crystal	symmetry	observed	method	result
KCu3S2	C2/m	a = 14.773, b = 3.946, c = 8.182 Å (single crystal, X-ray diffraction, on the paper's own axes)	PBE0	a-axis length 14.772 angstrom; unit cell dimension b 3.934 angstrom; lattice parameter c 8.266 angstrom; unit-cell angle β 113.73 degrees
huebnerite MnWO4	-	-	HSEsol	elastic constant C33 284 GPa; elastic constant C44 68.4 GPa; elastic constant C66 35.6 GPa
Bi12GeO20	I23	volume 15.82 Å³/atom (diffraction)	BLYP	average volume per atom 17.8 Å^3/atom
anti-ReO3 Cu3N	-	volume 13.87 Å³/atom (diffraction)	r2SCAN meta-GGA	average volume per atom 13.6 Å^3/atom